[DFT (LDA)] B8 AlAs: atomic volume = 17.6 Å³/atom; vs observed: AlAs (F-43m): volume 22.67 Å³/atom (diffraction)
[hybrid DFT (HSE06)] WRu4Al3 in I4/mmm, -0.75% uniaxial strain along [100]: atomic volume = 13.5 Å³/atom
[hybrid DFT (HSE06)] AuSnSb in P3m1: atomic volume = 24.9 Å³/atom
[HISS] InGa2BP4 in R3m: atomic volume = 19.1 Å³/atom
[DFT (LDA)] VPdNi2Ge2 in P4mm, at 5 GPa: atomic volume = 12.6 Å³/atom
[rev-vdW-DF2] POBr in P4/nmm: atomic volume = 16.2 Å³/atom
[DFT-PBEsol] TaAu2 in I4/mmm: atomic volume = 17.0 Å³/atom
[DFT (r2SCAN)] ScCo2Pb in Fm-3m: atomic volume = 15.7 Å³/atom
[SevenNet-l3i5 (machine-learned potential)] Ba2Fe2OSe2F2 in I4/mmm: atomic volume = 20.2 Å³/atom; vs observed: volume 19.08 Å³/atom (293 K, diffraction)
[hybrid DFT (HSE06)] Lu3GeSe2 in Immm: atomic volume = 23.1 Å³/atom
[DFT-PBEsol] In2Ga2SbAs3 in Cm: atomic volume = 26.8 Å³/atom
[DFT (r2SCAN)] Ag2SnGeBr6 in R3, -1.5% uniaxial strain along [0001]: atomic volume = 32.2 Å³/atom